r²SCAN run on MgSe, slab model of the (11-20) surface, roughly 8 angstroms thick finished: lattice parameter along the a axis = 6.813 Å, b-axis length = 7.313 Å, nearest-neighbor distance averaged over all atoms = 2.514 Å, vertical distance between the top and bottom atoms = 6.628 Å
PET-MAD-S 1.6+D3(BJ) (machine-learned potential) run on In4Se3S (#8) finished: lowest zone-centre optic mode frequency (negative when imaginary) = 37.41 cm-1
r²SCAN run on ZrTi3N4 (#221), hafnium at the zirconium position (Hf_Zr), 1-in-4 replacement finished: lattice parameter along the a axis = 4.344 Å, average nearest-neighbor distance at the 6-coordinate dopant site = 2.151 Å, volume change per atom = -0.381 %
GGA-PBE run on BaSn5 (#191), germanium at the tin position (Ge_Sn) (4-fold site), dopant: Ge, 20% finished: N(E) within ~0.4 eV of E_F = 0.477 states/eV per atom
r²SCAN run on Ni8GeSi3 (#6), neutral vacant silicon site (Vac_Si) (site 3 of 3), 24 atoms per supercell (remark: doubtful: the average over energy may be far from the value at the Fermi level itself, and can even change the other way) finished: N(E) within ~0.4 eV of E_F = 0.479 states/eV per atom
PET-OMat-S (machine-learned potential) run on HfSnS4 (#74), antimony at the tin position (Sb_Sn), 1-in-4 replacement finished: substitution energy = 0.57 eV
PET-OMat-S (machine-learned potential) run on NbFeB (#157), neutral vacant iron site (Vac_Fe), 27-atom supercell, referenced to the pure elements finished: ΔE_f = 2.12 eV
PET-OMat-S (machine-learned potential) run on chalcopyrite AgGaS2, (110)-oriented surface, 4.1 Å thick film finished: E_surf = 0.28 J m-2
GGA-PBEsol run on omega-WB2, neutral vacant tungsten site (Vac_W), 48-atom cell, B-rich growth conditions finished: ΔE_f = 1.30 eV
PBE+D3 run on SnS2, neutral sulfur-on-tin antisite (S_Sn) in a sheet, 36 atoms per supercell finished: ionization energy = 6.94 eV
PET-OMAD-S (machine-learned potential) run on wurtzite MgTe, (11-20)-oriented surface, 6.8 Å thick film finished: E_surf = 0.34 J m-2
GGA-PBEsol run on PbFe2SnO6 (#146) finished: lattice parameter along the a axis = 5.386 Å, cell length c = 14.10 Å
PBE+D3(BJ) run on InGa3Se4 (#8), two-dimensional structure, 2 ML finished: cleavage energy = 0.30 J m-2
PBEsol+D3 run on Sn3Se2S4 (#2), two-dimensional structure, 1L finished: E_vac − E_CBM = 5.22 eV
HSE06@PBE run on CsNiCl3-type CsCdBr3, (10-10)-oriented surface, 6.6 Å thick film finished: theoretical smallest valence-to-conduction band gap at the same k-point = 4.330 eV; vs experiment: bulk CsCdBr3 (P63/mmc): optical gap = 4.1 eV (experimental value quoted from earlier work)
GGA-PBEsol run on Li3InGa (#160), neutral lithium-on-indium antisite (Li_In), 35 atoms per supercell finished: average displacement of first-nearest-neighbor atoms away from the defect site = -0.022 Å, max. displacement of host atoms = 0.114 Å
WC run on YNbO4 (#13), (001)-oriented surface, 10.5 Å thick film finished: ionization energy = 7.21 eV
GGA-PBEsol run on K2AlF5 (P4/mmm) finished: lattice parameter along the a axis = 5.896 Å, cell length c = 3.718 Å; vs experiment: a = 5.97, c = 3.7 Å (K2AlF5-1, Cs2MnF5 type, approximate, rounded value)
MACE-MPA-0 (machine-learned potential) run on In2Ga2AsSb3 (#38) finished: Hill-averaged shear modulus G_H = 21.21 GPa, Hill Young's modulus E_H = 55.05 GPa, Hill-averaged Poisson ratio = 0.298, Vickers hardness H_V from an empirical formula = 3.202 GPa, v_L (polycrystal) = 3.711 km s⁻¹, polycrystalline shear wave velocity = 1.990 km s⁻¹
LDA run on Al5InN6 (#12), (010)-oriented surface, 8.9 Å thick film finished: ionization energy = 4.72 eV
GGA-PBEsol run on ZnCdGe2P4 (#82) finished: mean atomic volume = 21.0 Å³ per atom
RPBE+D3 run on Al5InGa2P2As6 (#6) finished: reciprocal of the direction-averaged inverse hole effective mass = 0.331 m0
LDA run on BN, two-dimensional structure finished: ionization energy = 6.09 eV
GGA-PBEsol run on Sr2TiMnO6 (#123), vanadium at the titanium position, 1-in-4 replacement (remark: not the ground state) finished: lattice parameter along the a axis = 3.857 Å, cell length c = 7.601 Å, average nearest-neighbor distance at the 6-coordinate dopant site = 1.877 Å, volume change per atom = 0.082 %